Simulation summary

alpha-PbO2-type stannic oxide (100) surface [Pbcn], 7.2-Å-thick slab
functional: PBE
theoretical minimum direct band gap: 1.323 eV
experimental value: SnO2 (Pbcn): band gap 3.79 eV (film, (100) face, optical transmittance)

In2AsSb [P3m1], (11-20) surface, 6.7 Å film
functional: PBEsol
average nearest-neighbour interatomic distance: 2.675 Å
z_max − z_min of the slab's atomic positions: 5.165 Å
shortest interatomic distance d_min: 2.606 Å

YTaW4 [F-43m], substitutional molybdenum on the tantalum site (Mo_Ta), 1 in every 4 substituted
functional: PBEsol
substitutional energy: 0.89 eV

HfNi2Si2 (100) surface [I4/mmm], 3.7-Å-thick slab
functional: PW91
remark: doubtful: it includes the strain energy of another functional's geometry
specific surface energy: 2.01 J/m²